DFT results

crystal; symmetry; system; method; result; measured
trigonal MgCdZnS3 (magnesium cadmium zinc sulfide); No. 156; -; PET-MAD-S 1.6 (machine-learned potential); average volume per atom 18.0 A^3/atom; -
LaLuY2O6; P3m1; -2.25% biaxial strain in the (0001) plane, other dimensions held; rev-vdW-DF2; computed electronic band gap 3.89 eV; -
rutile TiO2; No. 136; uniaxial strain ∥ [100]: +1%; DFT (PBEsol); computed electronic band gap 1.85 eV; unstrained TiO2 (rutile, P42/mnm): band gap = 3.03 eV
cubic CrSr2GeO6; No. 225; -; r2SCAN+rVV10; "density of states within about 0.2 eV of the Fermi energy 0.365 states/eV per atom; spin polarization near EF 100 %; highest spin moment of any atom 2.118 Bohr magnetons"; -